DFT results

| formula | symmetry | case | observed | functional | remark | result |
|---|---|---|---|---|---|---|
| monoclinic HfV2MoN4 | P2/m | (001) biaxial strain, ε = -0.8% | - | SevenNet-l3i5 (machine-learned potential) | - | strain energy per atom 1.771 meV per atom; mean biaxial stress (tension positive) -3.721 GPa |
| rhombohedral Th3Au4 | R-3 | - | - | SevenNet-0 (machine-learned potential) | - | average volume per atom 25.1 A^3/atom |
| cubic Mg4GeSiO8 | F-43m | - | - | PBE | - | enthalpy of formation -2.50 eV/atom |
| orthorhombic GeSiO4 | Cmmm | +4.5% shear deformation between [001] and [010] | - | r2SCAN | - | theoretical bandgap 4.02 eV |
| trigonal BeCd2Te3 | P3m1 | - | - | PBE+D3 | - | average volume per atom 30.2 A^3/atom |
| Ni2CuSn | R3m | - | - | PBEsol | - | unit-cell edge length a 4.161 Å; c 20.58 Å; density 9.673 g cm⁻³; mean NN distance 2.545 Å; shortest Ni–neighbor distance in the first coordination shell 2.540 Å; longest Ni–X distance (X = first-shell neighbor) 2.954 Å |
| orthorhombic TiSi | Cmmm | uniaxial [001] strain of -3.6% | - | PBEsol | - | near-Fermi-level density of states (DOS, window half-width ≈ 0.2 eV) 0.602 states/eV per atom; average Fermi velocity 4.424 10⁵ m/s; σ (uniaxial, tension positive) -6.411 GPa |
| Cd2SeSO8 | Amm2 | -1.6% biaxial strain in the (001) plane | - | PBE+D3(BJ) | - | effective mass of electrons 0.41 m_e |
| hexagonal BiVS4 | P-6m2 | - | - | PBE+D3(BJ) | - | average volume per atom 20.1 A^3/atom |
| trigonal InGa3Se2S2 | P3m1 | - | - | PET-OMAD-S+D3(BJ) (machine-learned potential) | - | Hill-averaged shear modulus G_H 21.98 GPa; VRH-averaged elastic modulus E 55.57 GPa; stiffness matrix element C11 95.65 GPa; stiffness matrix element C12 30.12 GPa; stiffness matrix element C13 14.92 GPa; stiffness matrix element C33 57.79 GPa |
| trigonal Ba3ZrSn2O9 | P-3m1 | - | - | PBEsol | - | theoretical bandgap 2.82 eV |
| L21 TmAu2In | - | - | - | PBE | - | near-Fermi-level density of states (DOS, window half-width ≈ 0.2 eV) 3.259 states/eV per atom; average Fermi velocity 1.231 10⁵ m/s; spin polarization near E_F -86.46 %; largest single-site spin moment (m_max) 1.351 Bohr magnetons |
| Co3ZnN | Pm-3m | spins ferromagnetic | - | RPBE | - | net magnetization 0.61 μB per atom |
| Ta4WC5 | R-3m | - | - | PBEsol | - | unit-cell edge length a 3.130 Å; c 38.27 Å; density 14.85 g cm⁻³; mean NN distance 2.207 Å |
| monoclinic K3Cr2O2F7 | C2/c | - | - | PBE+U | - | average volume per atom 15.8 A^3/atom |
| D03 Fe3Ni | - | under an applied pressure of 6 GPa | - | EAM (force field) | - | average volume per atom 11.3 A^3/atom |
| tetragonal HfZr2NbO8 | I-4 | uniaxial [001] strain of -2% | - | PBE | - | average volume per atom 11.2 A^3/atom |
| trigonal InGaAlSb3 | P3m1 | - | - | PBE | - | lowest Γ-point phonon frequency excluding acoustic modes (imaginary reported as negative) 35.24 cm^-1 |
| orthorhombic CaPbZr2O6 | Pmm2 | - | - | HSE06@PBE | - | theoretical direct band gap 4.655 eV |
| trigonal BaCl2 | P-3m1 | - | BaCl2 (Pnma): density 3917 kg/m³, or 3.917 g/cm³ | PBE+D3(BJ) | - | density 3.287 g cm⁻³; mean NN distance 3.070 Å; unit-cell edge length a 4.756 Å; c 5.369 Å; shortest interatomic distance involving Ba 3.070 Å |
| monoclinic NbVWS8 | Cm | under an applied pressure of 1 GPa | - | r²SCAN+D3(BJ) | - | average volume per atom 25.9 A^3/atom |
| tetragonal Sr2HfZrO6 | P4/mmm | under an applied pressure of 10 GPa | - | TPSS | - | theoretical direct band gap 3.939 eV |
| Cs2CdPbBr6 | P4/mmm | +3% biaxial strain in the (100) plane | - | r2SCAN | - | c 11.68 Å; density 4.417 g cm⁻³; mean NN distance 3.063 Å; shortest Cd–neighbor distance in the first coordination shell 2.731 Å; longest Cd–X distance (X = first-shell neighbor) 2.987 Å; out-of-plane strain ε_⊥ for the (100) orientation -1.111 % |
| scheelite SrWO4 | I41/a | - | - | r2SCAN | - | average volume per atom 14.8 A^3/atom |
| monoclinic ZrS3 | P21/m | - | smallest direct gap 2.57 eV (ZrSe3 type, single crystal, E perpendicular to b, optical absorption) | HSE06@PBE | - | theoretical direct band gap 2.191 eV |
| monoclinic Na2LaYO4 | C2/m | uniaxial [100] strain of -2% | - | PBE | - | effective mass of electrons 0.45 m_e |
| zinc-blende GaAs | F-43m | +3% biaxial strain in (001), no Poisson relaxation | unstrained GaAs (F-43m): highest zone-centre phonon 268.2 cm⁻¹ (far-infrared ellipsometry) | MACE-MPA-0 (machine-learned potential) | without LO-TO splitting | highest optical phonon frequency at Γ 228 cm^-1 |
| trigonal Cd2Zn2S3Se | P3m1 | - | - | PET-OMAD-S (machine-learned potential) | - | stiffness matrix element C44 17.29 GPa |
| trigonal Ge2InGaTe5 | P3m1 | (0001) biaxial strain, ε = -1% | - | rev-vdW-DF2 | - | unit-cell edge length a 4.159 Å; c 16.80 Å; density 6.385 g cm⁻³; mean NN distance 2.878 Å; shortest Ge–neighbor distance in the first coordination shell 2.898 Å; longest Ge–X distance (X = first-shell neighbor) 3.017 Å |
| trigonal TaCrN2 | P3m1 | - | - | PBE | - | density 9.168 g cm⁻³; mean NN distance 1.930 Å; unit-cell edge length a 3.149 Å; c 5.502 Å; average Cr-site bond length (4 nearest neighbors) 1.891 Å |
| antifluorite K2O | - | uniaxial [111] strain of -0.8% | unstrained K2O (Fm-3m): volume 22.22 Å³/atom (diffraction) | LDA | - | average volume per atom 19.7 A^3/atom |
| orthorhombic CsInSeTe | Fmmm | - | - | PET-OMAD-S (machine-learned potential) | without LO-TO splitting | highest optical phonon frequency at Γ 210 cm^-1 |